| formula | symmetry | system | method | result | lab value |
|---|---|---|---|---|---|
| MnP-type PtGe | Pnma | -1.5% biaxial strain in the (100) plane | SevenNet-0 (machine-learned potential) | volume 16.8 Å³/atom | unstrained PtGe (Pnma): volume 16.14 Å³/atom (diffraction) |
| Fe3GaN | Pm-3m, No. 221 | - | GGA-PBEsol | computed band gap 0.00 eV | - |